Crystal	Symmetry	System	Method	Remark	Result	measured
Ag	-	(001)-oriented film, about 10 Å thick	GGA-PBE	-	lattice constant a 2.933 Å; mean nearest-neighbor separation 2.910 Å; vertical height h between the lowest and highest atoms 8.219 Å	-
Si<sub>6</sub>Ge<sub>5</sub>Sn	P3m1	neutral germanium-on-silicon antisite defect (Ge<sub>Si</sub>) (site 2 of 6), 36-atom cell	GGA-PBEsol	-	mean radial displacement of the defect's first coordination shell (positive outward) 0.040 Å; maximum displacement of a host atom from its unrelaxed position 0.041 Å	-
Mg4ZnO5	C2/m	neutral O vacancy (next to 4 Mg and 2 Zn), 30-atom cell	HSE06@PBE	-	calculated largest gap near E<sub>F</sub> 3.938 eV; calculated gap between the highest occupied and lowest unoccupied levels 3.938 eV	-
Li<sub>4</sub>Nb<sub>3</sub>Ti	R-3m	copper incorporated on the lithium sublattice (Cu<sub>Li</sub>) (site 1 of 2), under -1% of biaxial strain in the (111) plane, 1 in 16	LDA	-	near-Fermi-level density of states (DOS, window half-width ≈ 0.4 eV) 0.680 states/eV per atom	-
PdTiSi<sub>2</sub> (010) surface	Pmc2<sub>1</sub>	14.3 Å film	GGA-PBEsol	-	E<sub>vac</sub> − E<sub>F</sub> 4.72 eV	-
Ba6GaBiO2	P4/mmm	-	SevenNet-l3i5 (machine-learned potential)	-	C<sub>44</sub> 12.07 GPa; Hill-averaged Poisson ratio 0.313; longitudinal acoustic velocity (polycrystalline average) 2.886 km s⁻¹; transverse sound velocity v<sub>t</sub> of the polycrystalline aggregate 1.504 km s⁻¹; Θ<sub>D</sub> (elastic) 154.7 K	-
MoWS<sub>3</sub>Te	P3m1	selenium incorporated on the sulfur sublattice (Se<sub>S</sub>) (site 5 of 6), 1 in 18	PBE+D3(BJ)	-	lattice constant a 3.240 Å; cell parameter along the c axis 24.92 Å; average distance from the dopant site to its 3 nearest neighbors 2.540 Å; change in average atomic volume 0.571 %	-
Al<sub>2</sub>Ba	Fd-3m	neutral vacancy on the barium sublattice (V<sub>Ba</sub>), 24-atom cell	LDA	-	near-Fermi-level density of states (DOS, window half-width ≈ 0.4 eV) 0.551 states/eV per atom	-
CrCuO<sub>2</sub>	C2/m	-	r²SCAN	-	highest spin magnetic moment among all atomic sites 2.840 μB	CrCuO2 (R-3m): ordered moment = 2.8 μB (for Cr, give or take 0.2, the largest moment of an elliptical helix, at 5 K, by neutron diffraction, on a single crystal)
Zn2SiGeN4	Pc	-	PBE0@PBE	-	calculated bandgap 4.81 eV	-
MoW<sub>2</sub>Si<sub>6</sub> (010) surface	Fmmm	15.7 Å film	GGA-PBE	-	mean nearest-neighbor separation 2.578 Å; distance between the top and bottom atomic planes of the slab 14.26 Å; minimum interatomic distance 2.527 Å	-
InAlTeSe	-	free-standing 2D crystal	HSE	doubtful	E<sub>vac</sub> − E<sub>CBM</sub> 3.61 eV	-
ThCoAu	P63/mmc	-	LDA	doubtful: it includes the strain energy of another functional's geometry	mixing enthalpy with respect to P6/mmm ThAu<sub>2</sub> and P6/mmm ThCo<sub>2</sub> 220.0 meV/atom	-
Ti2N2ClBr	Pmm2	-	PBE+D3(BJ)	doubtful	hole effective mass m<sub>h</sub>* harmonically averaged over directions 0.296 m0	-
AlN	-	(001)-oriented film, about 10 Å thick, with B for the outermost Al	LDA (VWN)	-	near-Fermi-level density of states (DOS, window half-width ≈ 0.2 eV) 0.103 states/eV per atom	-
NiPdSi<sub>2</sub> (010) surface	P2<sub>1</sub>/m	10.1 Å film	GGA-PBE	doubtful: it includes the strain energy of another functional's geometry	surface energy σ 1.65 J/m2	-
Ti<sub>2</sub>CaSrO<sub>6</sub>	Cmcm	iron incorporated on the titanium sublattice (Fe<sub>Ti</sub>), 12.5% Fe	GGA-PBEsol	doubtful	calculated largest gap near E<sub>F</sub> 0.467 eV	-
MgZnO2	R-3m	(11-20) surface, 7.5 Å film	GGA-PBEsol	-	surface energy σ 1.92 J/m2	-
B3 AlP (110) surface	-	9.7 Å film	WC	-	calculated minimum direct energy gap 1.222 eV	bulk AlP (F-43m): smallest direct gap = 3.6 eV (298 K)
ordered CsCl<sub>0.5</sub>Br<sub>0.5</sub>	R-3m	-	GGA-PBE	-	calculated bandgap 4.43 eV	-
YNbO4	P21	(001) surface, 10.6 Å film	GGA-PBEsol	-	surface energy σ 1.81 J/m2	-
WTi4C5	R-3m	Ag substituting for Ti (site 2 of 2), 8.33% Ag	GGA-PBEsol	-	lattice constant a 3.055 Å; cell parameter along the c axis 37.45 Å; average distance from the dopant site to its 6 nearest neighbors 2.266 Å; change in average atomic volume 1.270 %	-
Cs2Cd2I5Br	I4/mmm	-	r²SCAN	doubtful: the cell and its end members may not have kept one structure	mixing enthalpy with respect to Pm-3m CsCdBr<sub>3</sub> and Pm-3m CsCdI<sub>3</sub> 6.344 meV/atom	-
HgCdCs<sub>2</sub>Br<sub>6</sub>	P-3m1	-	GGA-PBEsol	-	effective mass of electrons 0.44 m0	-